DFT results

crystal	symmetry	system	experimental value	functional	remark	E_vac − EF [eV]
In1 Nb1 Ti2 (001)	Cmcm	4.7 Å slab	-	HSE06	doubtful: the cells may differ in a second way, such as a distortion that only some of them made, so their differences needn't come from the stated change	4.4
titanium ditelluride	P63mc	freestanding sheet, 1-layer slab	TiTe2 (1T-CdI2 type, P-3m1): work function = 5.5 eV ((001) face, very-low-energy electron diffraction)	r2SCAN+D3(BJ)-ATM+SOC	-	4.9
Fe2 Mn1 Ni3 (100)	P4/nmm	3.5 Å slab	-	LDA	-	4.5
Al3 Cu1 La3 Pd2 (10-10)	P-62m	18.8 Å slab	-	r2SCAN+SOC	-	2.5
As1 Nb3 P2 (100)	Fdd2	7.1 Å slab	-	LDA	-	4.1
Mn1 Nb8 (100)	I4/mmm	19.3 Å slab	-	PBEsol	-	3.8
AuAl	P4/nmm	(001) surface, 10.5 Å film	-	PBEsol	-	4.3
In1 Mg2 N1 (11-20)	R-3m	4.8 Å slab	-	r²SCAN	-	4.1